First-principles data

PBEsol run on tetragonal RbYSn2O6 (space group I-42m) finished: ρ = 6.465 g/cm^3, average nearest-neighbour interatomic distance = 2.166 Å, a = 5.611 Å, unit-cell parameter c = 8.286 Å, average Rb-site bond length (12 nearest neighbors) = 2.889 Å
PBE+U run on rhombohedral Co3Fe2VO8 (space group R-3m) finished: formation energy from the elements = -1.71 eV atom⁻¹
revPBE run on monoclinic TaNbC2 (space group C2/m), chemically ordered, R-3m (remark: doubtful: it includes the strain energy of another functional's geometry) finished: energy per atom referenced to the Cm atomic arrangement = 0.079 meV atom⁻¹
PBEsol run on cubic LiAlF4 (space group P-43m) finished: incompressibility = 48 GPa
PBEsol run on tetragonal LaLuAl2O6 (space group I-42m), +2% biaxial strain parallel to (001) finished: relative change in the (001) interplanar spacing = -1.356 %
r2SCAN+D3(BJ) run on trigonal InGa5Al2Se8 (space group P3m1) finished: average electron effective mass = 0.55 m_0
LDA run on trigonal In2GaN2As (space group P3m1) finished: cell volume per atom = 17.3 Å3/atom
PBEsol run on tetragonal La2CoO4 (space group I4/mmm), +1% biaxial strain parallel to (001) finished: magnetic moment = 0.24 Bohr magnetons per atom
WC run on rhombohedral Li2Co3BiO8 (space group R-3m) (remark: doubtful: it includes the strain energy of another functional's geometry) finished: formation energy from the elements = -1.31 eV atom⁻¹
r2SCAN run on monoclinic GeSi5N8 (space group Pm), -3.6% biaxial strain parallel to (100) finished: static relative permittivity = 8.0
SevenNet-0 (machine-learned potential) run on CuNi2S4 (space group Fd-3m) finished: incompressibility = 110 GPa
PBE run on hexagonal HfMoN2 (space group P-6m2) finished: cell volume per atom = 10.9 Å3/atom
r2SCAN run on Ge3C (space group C2/m), +2% biaxial strain in the (010) plane finished: DOS near EF (about ±0.2 eV) = 0.054 states/eV per atom, ΔE vs. the undeformed cell = 10.00 meV atom⁻¹, avg. in-plane stress (+ = tension) = 4.595 GPa
PBEsol run on orthorhombic ZrSi (space group Cmmm) finished: DOS near EF (about ±0.2 eV) = 0.464 states/eV per atom, average band velocity magnitude at EF = 4.750 10⁵ m/s
PET-MAD-S 1.6 (machine-learned potential) run on CsCl-type AuCd, +0.8% biaxial strain parallel to (001) finished: cell volume per atom = 18.8 Å3/atom; vs experiment: unstrained AuCd (Pm-3m): volume 18.30 Å³/atom (diffraction)
PBE run on trigonal SnSi4C5 (space group P3m1) finished: calculated energy band gap = 0.74 eV
PBE run on NiCu3 (space group R-3m) finished: formation energy from the elements = 0.01 eV atom⁻¹
LDA run on orthorhombic Fe7Co (space group Cmmm) finished: magnetic moment = 2.11 Bohr magnetons per atom
vdW-DF2 run on tetragonal HgPbTe2 (space group P4/mmm) (remark: without LO-TO splitting) finished: ω_max(Γ) = 69 cm⁻¹
optB88-vdW run on trigonal K3NaTe2O6 (space group P-3) (remark: doubtful: it includes the strain energy of another functional's geometry) finished: formation energy from the elements = -1.70 eV atom⁻¹
MACE-MPA-0 (machine-learned potential) run on trigonal TiSiC2 (space group P3m1) finished: modulus of rigidity (Hill average) = 73.08 GPa, Hill Young's modulus EH = 191.9 GPa, second-order elastic constant C11 = 297.9 GPa, second-order elastic constant C12 = 131.0 GPa, second-order elastic constant C13 = 92.62 GPa, second-order elastic constant C33 = 313.1 GPa
rev-vdW-DF2 run on hexagonal TaWSe4 (space group P-6m2) finished: ρ = 8.826 g/cm^3, average nearest-neighbour interatomic distance = 2.575 Å, a = 3.376 Å, unit-cell parameter c = 12.97 Å, average Se-site bond length (3 nearest neighbors) = 2.575 Å; vs experiment: W0.50Ta0.50Se2 (alloy, CdCl2 type, R-3m): density 8.999 g/cm³ (powder, X-ray density)
r2SCAN run on LiAsWO6 (space group Imma) finished: cell volume per atom = 13.2 Å3/atom
RPBE run on cubic perovskite SrCoO3 (space group Pm-3m), under biaxial strain of +1% in the (001) plane, other dimensions fixed finished: DOS near EF (about ±0.2 eV) = 0.707 states/eV per atom, spin polarisation near the Fermi level = -75.48 %, maximum spin magnetic moment on a single atom = 1.777 Bohr magnetons; vs experiment: SrCoO3 (cubic perovskite, Pm-3m): ordered moment 2.5 μB (single crystal, for Co, high-pressure synthesis)
mBJ run on triclinic Ag2MgHgAs2S6 (space group P1), +0.75% [100] uniaxial strain finished: average electron effective mass = 0.67 m_0
PBE run on rhombohedral Zr3Ge3N8 (space group R3) finished: a = 10.06 Å, unit-cell parameter c = 6.595 Å, ρ = 5.203 g/cm^3, average nearest-neighbour interatomic distance = 1.913 Å
LDA run on rhombohedral Al4C2Sn (space group R3m) finished: ρ = 3.958 g/cm^3, average nearest-neighbour interatomic distance = 2.133 Å, a = 3.224 Å, unit-cell parameter c = 35.05 Å, average Sn-site bond length (4 nearest neighbors) = 3.099 Å
PBEsol run on hexagonal close-packed Ta finished: cell volume per atom = 18.1 Å3/atom; vs experiment: Ta (P-421m): volume 18.44 Å³/atom (295 K, diffraction)
PBEsol run on orthorhombic Na2HgSiO4 (space group C2221) finished: average electron effective mass = 0.46 m_0
HSE06@PBE run on monoclinic MgHfSi2O7 (space group C2) finished: calculated energy band gap = 6.64 eV
PBEsol run on tetragonal YSc2InN4 (space group I-4m2), -0.75% biaxial strain parallel to (001) finished: ΔE vs. the undeformed cell = 1.652 meV atom⁻¹, avg. in-plane stress (+ = tension) = -2.926 GPa
PBE run on tetragonal TiTaNbCo9 (space group P4mm), +1% biaxial strain parallel to (001) finished: DOS near EF (about ±0.4 eV) = 1.214 states/eV per atom, ΔE vs. the undeformed cell = 2.484 meV atom⁻¹, avg. in-plane stress (+ = tension) = 3.447 GPa